DFT results

Calculations on orthorhombic sodium thioantimonate (space group Pban) with r²SCAN yield a net spin moment of 0.00 μ_B/atom.
With GGA-PBE, we obtain for rhombohedral Pu2PTe (space group R-3m) a ΔEf of -1.16 eV/atom.
With r2SCAN+rVV10, we obtain for monoclinic manganese(III) hydroxide (space group Cc) a theoretical density of 3.29 g/cm³ and a total density of states (TDOS) at EF of 0.034 per eV per atom.
With r²SCAN, we obtain for BaCo2(PO4)2·H2O (space group C2) a theoretical density of 4.11 g/cm³, an E_hull (compound itself excluded from the hull) of 10 meV per atom and an E_coh of 5.12 eV/atom.
Calculations on cubic NbLuBa2O6 (space group Fm-3m) with HSE yield a calculated smallest direct gap of 4.54 eV.
With HSE, we obtain for rhombohedral BaCsF3 (space group R3c) a net spin moment of 0.00 μ_B/atom.
Calculations on rhombohedral Pt3La (space group R-3m) with GGA-PBE yield a theoretical density of 15.29 g/cm³, an E_hull (compound itself excluded from the hull) of 6 meV per atom, an E_coh of 6.15 eV/atom and a total density of states (TDOS) at EF of 0.88 per eV per atom.
Calculations on KCu2NbS4 (space group Pma2) with r²SCAN yield a mean atomic volume of 25.4 Å3/atom.
With GGA-PBEsol, we obtain for Na8Fe3S8 (space group C2) a ΔEf of -0.85 eV/atom.
With the Hubbard-I limit (on PBEsol, with multiplets scaled as the lanthanides' are), we obtain for rhombohedral BiCmBr6 (space group R3) a valence of the f ion in the Hubbard-I limit of 3 and a valence-band-to-f charge-transfer energy in the Hubbard-I approximation of 5.0 eV.
In the lab, InBi (P4/nmm) shows a volume of 29.88 Å³/atom (diffraction). With r²SCAN, we obtain for tetragonal indium bismuthide (space group P4/nmm) (treated as non-magnetic) a mean atomic volume of 31.6 Å3/atom.
With r²SCAN, we obtain for orthorhombic Co5LaAs3 (space group Cmcm) a net spin moment of 0.58 μ_B/atom.